Q: What does hybrid DFT (HSE06) give for CsWBr6 (cesium hexabromotungstate(V)) in No. 166 (remark: doubtful: the average over energy may be far from the value at the Fermi level itself, and can even change the other way)?
A: The density of states N(E) averaged over approximately E_F ± 0.2 eV is 0.644 states/eV per atom.

Task: estimate the DFT (PBEsol) result for Heusler InAg2Y.
Answer: density ρ 8.564 g/cm³, avg. NN distance r_NN 2.978 Å, lattice constant a 6.878 Å and ⟨d_NN⟩ (Y site, 8-fold coordination) 2.978 Å
Measurements on it find a = 6.914 Å (diffraction).

Q: What does BLYP give for Sn2Pb3CdS6 in No. 6 (at 6 GPa)?
A: The volume per atom is 25.0 Å³ per atom.

Q: What does DFT (PBEsol) give for WNi6Zn in P4/mmm (+1% biaxial strain in the (001) plane)?
A: The calculated band gap is 0.00 eV.